PBEsol run on In3Al2P3As2 in #160 finished: atomic volume = 24 Å^3/atom
PBEsol run on beta-Sn in I41/amd, +1% biaxial strain in the (110) plane finished: atomic volume = 27 Å^3/atom [measured: unstrained Sn (I41/amd): volume = 27.05 Å³/atom (diffraction)]
r²SCAN+D3(BJ) run on Ga3AlNAs3 in Pm finished: atomic volume = 19 Å^3/atom
PET-OMat-S (machine-learned potential) run on Cu3BiSe4 in #215 finished: atomic volume = 24 Å^3/atom
PBEsol run on TaMoInC in #164 finished: atomic volume = 15 Å^3/atom
PBEsol run on molybdenum phosphide (MoP) in #187, biaxially strained by -2% in the (11-20) plane finished: atomic volume = 14 Å^3/atom [measured: unstrained MoP (P-6m2): volume = 14.35 Å³/atom (diffraction)]
MACE-MPA-0 (machine-learned potential) run on LaTaNi2Ge2 in #164 finished: atomic volume = 18 Å^3/atom
r2SCAN run on BaHfN2 in #122 finished: atomic volume = 19 Å^3/atom